Computed values

HSE06 predicts that Sr2GdTaO6 (strontium gadolinium tantalate) (I4/m, #87) has an average volume per atom of 14.4 Å3/atom. When KH9O5 (P21/c) is measured, the volume is 9.34 Å³/atom (diffraction). r2SCAN+rVV10 gives KOH·4H2O (I41md, #109) (ISPIN = 1) an average volume per atom of 7.8 Å3/atom. r2SCAN predicts that ZnRhGe (P4/nmm, #129) has an average volume per atom of 15.7 Å3/atom. r2SCAN predicts that Pt3FeH (Pm-3m, #221) has an average volume per atom of 12.4 Å3/atom. r2SCAN gives PtAu7In2 (Cmmm) an average volume per atom of 17.8 Å3/atom. r2SCAN gives TiK2SiO5 (P1, #1) an average volume per atom of 17.3 Å3/atom. r2SCAN+U predicts that FeO5S (C2/c, #15) has an average volume per atom of 11.7 Å3/atom. r2SCAN+rVV10 predicts that Hg2SrF6 (P-6, #174) has an average volume per atom of 13.1 Å3/atom. r2SCAN predicts that SnTl4Se3S (P-1, #2) has an average volume per atom of 32.1 Å3/atom. r2SCAN gives Ag3Ti2Hf2 (I4/mmm, #139) (ISPIN = 1) an average volume per atom of 18.4 Å3/atom. r2SCAN+rVV10 predicts that NaMoO6I (P21212, #18) has an average volume per atom of 13.8 Å3/atom. r2SCAN gives ThRhGe (P-62m) an average volume per atom of 20.4 Å3/atom. r2SCAN+U+rVV10 predicts that MnSrCl4 (I41/a, #88) has an average volume per atom of 25.9 Å3/atom. r2SCAN predicts that CoNiCa2N2 (P42/mnm, #136) has an average volume per atom of 14.7 Å3/atom. r2SCAN predicts that Mn4TmGe2 (Cmmm, #65) has an average volume per atom of 17.0 Å3/atom. In experiments on CuSeO3 (P-1), the volume is 13.20 Å³/atom (diffraction). r2SCAN predicts that orthorhombic perovskite copper selenite has an average volume per atom of 11.8 Å3/atom. r2SCAN gives RhPSe (R3, #146) an average volume per atom of 16.5 Å3/atom. When IrTa (Pmma) is measured, the volume is 15.47 Å³/atom (diffraction). r2SCAN predicts that L10 IrTa has an average volume per atom of 15.8 Å3/atom. In experiments on SnCoTi (F-43m), the volume is 18.08 Å³/atom (diffraction). r2SCAN predicts that half-Heusler SnCoTi has an average volume per atom of 17.4 Å3/atom. r2SCAN+D4 gives (C4H6O4)(Br2) (P-1) an average volume per atom of 12.5 Å3/atom. r2SCAN gives TiNF (P4/nmm) an average volume per atom of 11.7 Å3/atom. r2SCAN predicts that double perovskite cesium sodium lanthanum chloride has an average volume per atom of 33.4 Å3/atom. In the lab, Ag2O (Pn-3m) shows a volume of 17.50 Å³/atom (diffraction). PBE gives Ag2O (silver oxide) (I41/amd, #141) an average volume per atom of 15.7 Å3/atom. r2SCAN gives Co7Fe5Si8 (P2/m, #10) an average volume per atom of 10.6 Å3/atom. r2SCAN+rVV10 predicts that Cu4I3Br (P-43m, #215) has an average volume per atom of 25.6 Å3/atom. When AlLiSiO4 (R3) is measured, the volume is 11.38 Å³/atom (diffraction). HSE06 predicts that alpha-eucryptite (AlLiSiO4) has an average volume per atom of 11.3 Å3/atom. r2SCAN+rVV10 gives TcCr2Li4O7 (Cm, #8) an average volume per atom of 8.7 Å3/atom. r2SCAN predicts that AuAsO4 (C2/c, #15) has an average volume per atom of 15.3 Å3/atom. In the lab, MoVCrO7 (P-1) shows a volume of 13.91 Å³/atom (153 K, diffraction). r2SCAN+U gives MoVCrO7 (R3, #146) an average volume per atom of 16.9 Å3/atom. r2SCAN gives CaSi2CN2 (P21, #4) an average volume per atom of 11.5 Å3/atom. r2SCAN predicts that ThRhAl2 (Cmcm) has an average volume per atom of 19.7 Å3/atom. r2SCAN predicts that CuCsI2 (I-4m2, #119) has an average volume per atom of 37.1 Å3/atom.